DFT results

GGA-PBEsol run on triclinic NaSbV₄O₁₂ [P1̄, No. 2], +2% biaxial strain parallel to (001) (remark: doubtful) finished: mh* (harmonic average over directions) = 4.862 m_e
PBEsol+SOC run on Hf2GaN [P63/mmc] finished: mean density of states in a window of roughly ±0.2 eV centred on EF = 0.294 states/eV per atom
BLYP run on RhN2 [Pnnm], -0.8% uniaxial strain along [010] finished: mean density of states in a window of roughly ±0.2 eV centred on EF = 0.552 states/eV per atom
rev-vdW-DF2 run on Tl2O [R-3m] finished: V/N = 23.3 Å³ per atom [experiment: volume = 22.51 Å³/atom (diffraction)]